{"formula": "Ni2In-type MnNiSi", "case": "at 3 GPa", "xc": "r2SCAN", "total magnetic moment per atom [μB/atom]": 1.2, "lab value": "MnNiSi (Pnma) at ambient pressure: net moment 0.873 μB/atom"}
{"formula": "CoTaMo4", "sg": "Cmmm", "case": "on the lattice of TiTaMo4", "xc": "PBEsol", "total magnetic moment per atom [μB/atom]": 0.3}
{"formula": "CrSbS2", "sg": "C2/m", "xc": "LDA", "total magnetic moment per atom [μB/atom]": 0.0}
{"formula": "HfCo4Zn2Ge", "sg": "P4/mmm", "case": "on the lattice of HfRu4Zn2Ge", "xc": "r2SCAN", "total magnetic moment per atom [μB/atom]": 0.4}
{"formula": "Co2CrGaO6", "sg": "No. 146", "case": "+1.6% biaxial strain in the (0001) plane", "xc": "vdW-DF-C09", "total magnetic moment per atom [μB/atom]": 0.3}
{"formula": "Ba2DySbO6", "sg": "Fm-3m", "xc": "HSE06", "total magnetic moment per atom [μB/atom]": 0.5}
{"formula": "PdFe2Te4", "sg": "No. 12", "xc": "PBEsol", "total magnetic moment per atom [μB/atom]": 0.3}
{"formula": "Au2CoGeS4", "sg": "No. 31", "xc": "PBEsol", "remark": "not the ground state", "total magnetic moment per atom [μB/atom]": 0.2}
{"formula": "HfFePd6", "sg": "No. 123", "case": "on the lattice of HfTiPd6", "xc": "PBEsol", "total magnetic moment per atom [μB/atom]": 0.5}
{"formula": "Ba2IrCoCd4", "sg": "No. 38", "xc": "r2SCAN", "total magnetic moment per atom [μB/atom]": 0.2}
{"formula": "CaCrRh2", "sg": "No. 123", "xc": "r2SCAN+SOC", "total magnetic moment per atom [μB/atom]": 0.7}
{"formula": "hexagonal gadolinium(III) oxide", "sg": "No. 164", "case": "+3.6% shear strain between [11-20] and [1-100]", "xc": "HLE17", "total magnetic moment per atom [μB/atom]": 2.8}